Computed values

At the DFT-PBEsol level, In$_5$Sb$_3$Te$_3$ (#25) shows a volume per atom of 36 Å^3/atom.
At the DFT-r2SCAN level, Sc2ZnIn (Fm-3m) shows a lowest Γ-point phonon frequency excluding acoustic modes (imaginary reported as negative) of 127.6 1/cm.
At the DFT-r2SCAN level, HfZrGe2O8 (I-4m2) (-3% biaxial strain in the (100) plane) shows a unit-cell edge length c of 6.079 Å, a ρ of 6.703 g/cm^3, an average nearest-neighbour interatomic distance of 1.774 Å, a min. Zr–1NN distance of 2.059 Å, a maximum first-shell bond length around zirconium of 2.291 Å and a relative change in the (100) interplanar spacing of 1.887 %.
At the PET-OMAD-S (machine-learned potential) level, Ti3Pt3Ge2Sn (I-4m2) shows a modulus of rigidity (Hill average) of 59.49 GPa, a polycrystalline Young's modulus (Hill) of 157.8 GPa, a C11 of 241.5 GPa, a C12 of 91.56 GPa, a C13 of 122.6 GPa and a C33 of 206.6 GPa.
At the DFT-HSE06 level, In$_3$Al$_4$P$_4$As$_3$ (#160) (pressurized to 3 GPa) (remark: without LO-TO splitting) shows a top zone-centre optical mode of 475 1/cm.
At the sX-LDA level, In$_4$BiSb$_3$ (#107) (pressurized to 1 GPa) shows a D(E) averaged from about 0.2 eV below to about 0.2 eV above E$_F$ of 0.240 states/eV per atom.
At the HISS level, TiCoIrAl (#47) shows a magnetization M of 0.3 Bohr magnetons per atom.
According to DFT-PBEsol, Sc2TeSe (P-6m2) (+3% uniaxial strain along [0001]) has a product of resistivity and electron mean free path in the ab plane of 19.66 10⁻¹⁶ Ω m², a ρ × λ parallel to the c axis of 14.97 10⁻¹⁶ Ω m², a strain energy E$_s$ of 5.239 meV/atom and a longitudinal stress in uniaxial tension (+) or compression (−) of 2.152 GPa.
At the DFT-PBEsol level, AgSnSb (#156) shows a lowest Γ-point phonon frequency excluding acoustic modes (imaginary reported as negative) of 89.62 1/cm.
According to HSE06+D3(BJ), Hf$_2$TiSSe$_5$ (#8) has a theoretical E$_{gap}$ of 0.5 eV.
At the optB86b-vdW+U level, La$_4$Cu$_2$O (#139) shows a theoretical E$_{gap}$ of 0.0 eV.
At the DFT-PBEsol level, Ti$_6$WO$_{12}$ (#148) shows a volume per atom of 10 Å^3/atom.
At the BEEF-vdW level, W$_2$Nb$_5$ (#166) shows a D(E) averaged from about 0.2 eV below to about 0.2 eV above E$_F$ of 1.104 states/eV per atom.
At the DFT-HSE06 level, WO3 (Pm-3m) (remark: doubtful) shows a lowest Γ-point phonon frequency excluding acoustic modes (imaginary reported as negative) of -332.8 1/cm.
According to rev-vdW-DF2, ε-InSe (P-6m2) (+2.4% biaxial strain in the (0001) plane) has a strain energy E$_s$ of 6.518 meV/atom and a half-trace of the in-plane stress tensor (compression negative) of 1.470 GPa.
At the DFT-PBEsol level, Mg$_2$LiInSe$_4$ (#8) shows a heat of formation of -1.0 eV atom⁻¹.
Experiment gives LaNbO4 (monoclinic fergusonite, C2/c) a band gap of 4.35 eV (powder, UV-vis diffuse reflectance). According to DFT-PBEsol, LaNbO$_4$ (#13) has a theoretical E$_{gap}$ of 3.4 eV.
According to DFT-HSE06, InGa$_2$Te$_2$ (#160) (remark: without LO-TO splitting) has a top zone-centre optical mode of 150 1/cm.
According to PET-MAD-S 1.6 (machine-learned potential), AuLiCuPSe$_4$ (#82) has a volume per atom of 22 Å^3/atom.
At the vdW-DF-cx level, CuAu-ordered CuAlSe$_2$ (#115) (under uniaxial strain of +1.6% in the [110] direction, other dimensions fixed) shows a longitudinal stress in uniaxial tension (+) or compression (−) of 1.081 GPa.
According to rVV10, NbMoSe$_3$Te (#156) (remark: doubtful: two programs disagree under rVV10) has a magnetization M of 0.1 Bohr magnetons per atom.
According to DSH, ScGaAl$_2$N$_4$ (#6) has a theoretical E$_g$^dir of 4.806 eV.
According to DFT-r2SCAN, SnGe$_2$C (#160) has a D(E) averaged from about 0.2 eV below to about 0.2 eV above E$_F$ of 0.042 states/eV per atom.
At the DFT-PBEsol level, InScAlN3 (C2/m) shows a bulk modulus K of 208 GPa.